Calculated properties

r2SCAN predicts that ordered Hf0.5Zr0.5Co2 (space group F-43m) has an atomic volume of 13.2 A^3/atom.
PBEsol gives LaSc2NC2 (space group P-3m1) an atomic volume of 14.0 A^3/atom.
vdW-DF3-opt1 gives Sr4AsSbBr2 (space group P2/m) an atomic volume of 33.5 A^3/atom.
r2SCAN gives ordered MgS0.5Te0.5 (space group R-3m) an atomic volume of 21.7 A^3/atom.
HSE03+SOC gives ScTa5 (space group Cmmm) an atomic volume of 18.8 A^3/atom.
PBEsol+D3 predicts that cubic perovskite rubidium magnesium trichloride (biaxially strained by -0.5% in the (110) plane) has an atomic volume of 24.1 A^3/atom. When unstrained RbMgCl3 (P63/mmc) is measured, the volume is 25.54 Å³/atom (diffraction).
HSE06+D3(BJ) predicts that Cu2MoBr6 (space group R-3) (biaxially strained by -1.2% in the (0001) plane) has an atomic volume of 24.1 A^3/atom.
r2SCAN predicts that CaF2 (space group Pnma) has an atomic volume of 12.3 A^3/atom. In experiments on CaF2 (Fm-3m), the volume is 13.58 Å³/atom (diffraction).
PBE0 predicts that LiHg2BSe4 (space group I-4) (biaxially strained by -1.5% in the (001) plane) has an atomic volume of 22.6 A^3/atom.
PET-OMAD-S (machine-learned potential) predicts that Ta3Tl (space group P4/mmm) has an atomic volume of 18.6 A^3/atom.
r2SCAN+SOC gives Y6Zn4AlGa (space group C2/m) an atomic volume of 22.8 A^3/atom.
LDA gives aluminium antimonate (AlSbO4) (space group Cmmm) an atomic volume of 10.1 A^3/atom.
HSE12s+SOC predicts that ZrNiAgAl (space group P-3m1) has an atomic volume of 16.5 A^3/atom.
MACE-MPA-0 (machine-learned potential) predicts that Ba2Rh2Si3Ge3 (space group C2) has an atomic volume of 20.9 A^3/atom.
HSE06 gives Ag5In (space group P-62m) an atomic volume of 18.3 A^3/atom.
rMS-RPBEl predicts that RbKHgTe (space group F-43m) has an atomic volume of 42.6 A^3/atom.
r2SCAN+SOC predicts that Sc2Ga3N5 (space group Imm2) has an atomic volume of 12.5 A^3/atom.
HSE06 gives YZn5Sb (space group P4/mmm) an atomic volume of 20.8 A^3/atom.
PET-OMat-S (machine-learned potential) gives Zr2MoAu (space group Fm-3m) an atomic volume of 19.2 A^3/atom.
PBEsol predicts that Pt2HfGe2 (space group I4/mmm) has an atomic volume of 17.0 A^3/atom.
HSE06 predicts that Ti4ZnInN2 (space group P-6m2) has an atomic volume of 13.6 A^3/atom.
Stillinger-Weber (force field) gives Hg3ZnSeTe3 (space group Pmm2) (biaxially strained by +2.4% in the (001) plane) an atomic volume of 31.4 A^3/atom.
MACE-MPA-0 (machine-learned potential) gives BeZnTe2 (space group R3m) an atomic volume of 26.3 A^3/atom.
SCAN gives ScCuAg (space group I4mm) an atomic volume of 16.5 A^3/atom.
HSE06 gives Au4AgIn (space group C2/m) (+1.6% [001] uniaxial strain) an atomic volume of 18.2 A^3/atom.
HSE06 predicts that RuNi2Al3 (space group P4/mmm) has an atomic volume of 12.3 A^3/atom.
r2SCAN+rVV10 predicts that TeSeO4 (space group Pmc2_1) has an atomic volume of 14.3 A^3/atom. In the lab, TeSeO4 (P1) shows a volume of 15.14 Å³/atom (diffraction).
r2SCAN+rVV10 predicts that Mg2NiAg (space group Fm-3m) has an atomic volume of 15.7 A^3/atom.
rev-vdW-DF2 predicts that TaWMo4 (space group Cmmm) has an atomic volume of 16.0 A^3/atom.
r2SCAN predicts that RbAlSiO4 (space group I-4) has an atomic volume of 16.4 A^3/atom.
vdW-DF3-opt2 predicts that barium silicide (BaSi2) (space group P4_332) (+0.5% [001] uniaxial strain) has an atomic volume of 25.4 A^3/atom. Experimentally, unstrained BaSi2 (P-3m1) has a volume of 25.20 Å³/atom (diffraction).
HSE06 gives CoNiCuAl2 (space group P3m1) an atomic volume of 13.0 A^3/atom.